With scalar-relativistic r2SCAN, we obtain for a pair of neutral C and As atoms in vacuum (lowest-energy electronic solution found) an energy of the second-lowest electron configuration found relative to the lowest at r = 0.45 Å of 0.73 eV, an energy of the second-lowest electron configuration found relative to the lowest at r = 0.5 Å of 0.53 eV, an energy of the second-lowest electron configuration found relative to the lowest at r = 0.6 Å of 0.19 eV and an energy of the second-lowest electron configuration found relative to the lowest at r = 0.7 Å of 0.35 eV.

Calculations on D019 trititanium aluminide with optB88-vdW//rev-vdW-DF2 yield a formation energy from the elements of -0.28 eV atom⁻¹. When it is measured, the formation enthalpy is -96 kJ/mol.

Calculations on antipolar o-ZrO₂ (Pbca) with uncompensated V_O on 1.56% of O sites (unstrained Zr₃₂O₆₃ supercell) with r2SCAN (remark: not checked against measurements) yield a shortest lattice parameter of the pseudocubic cell of 5.046 Å, an intermediate pseudocubic lattice parameter of 5.090 Å and a longest pseudocubic axis of 5.270 Å.

With r2SCAN, we obtain for an O atom (bonded to 2 In and 2 Zn; 2.63 Å from the defect) at an O vacancy (charge +2; the missing O was bonded to 3 In and 1 Zn; nearest metals In at 2.1 Å, In at 2.2 Å, Zn at 2.4 Å, In at 2.8 Å and Zn at 3.5 Å) in non-crystalline In–Ga–Zn oxide with [In]:[Ga]:[Zn] = 1:1:2 (remark: such values missed their lab check; a learned potential made the glass; includes a lasting rearrangement of the glass) a C_Q(¹⁷O) of -3.34 MHz and an EFG asymmetry parameter η of 0.57.

With r2SCAN, we obtain for 6.25 cat.% Y + 6.25 cat.% Ga co-doped tetragonal ZrO₂ (P42/nmc) with compensating O vacancies on 3.12% of O sites (0 GPa, Zr₂₈Y₂Ga₂O₆₂ quasirandom supercell, single configuration) (remark: the same calculation in r2SCAN+rVV10 missed its lab check) a total energy difference with respect to the polar Pca2_1 polymorph of -24.3 meV per formula unit.

Calculations on tetrakis(dimethylamido)zirconium adsorbed on a full inhibitor layer of (dimethylamino)trimethylsilane (bound by SiMe3(NMe2) + H* → SiC3H9* + C2H7N; 2.8 per nm²), less one molecule per cell, on amorphous SiO₂ with 4.1 OH/nm² (in-plane cell area 1.45 nm²) with HSE06-D3(BJ)//r2SCAN+rVV10 (remark: not checked against measurements; one patch of a glass that a learned potential made; the slab has a lower form) yield an adsorption energy for molecular (undissociated) adsorption, negative if favourable of -0.84 eV.

With ωB97M-V//ωB97X-D3(BJ), we obtain for the gas-phase ion-pair dissociation e⁻ + SiH₂FI → SiHFI⁺ + H⁻ + e⁻ (remark: not checked against measurements) a thermochemical threshold at 0 K of 10.78 eV.

Calculations on wurtzite GaN containing 16.7 at.% boron relative to total cations ((0001) film, biaxial strain ε = -1%, one quasi-random cation arrangement in a Ga₄₀B₈N₄₈ cell) with PBEsol (remark: not checked against measurements) yield a vL along c at constant D of 8.08 km/s.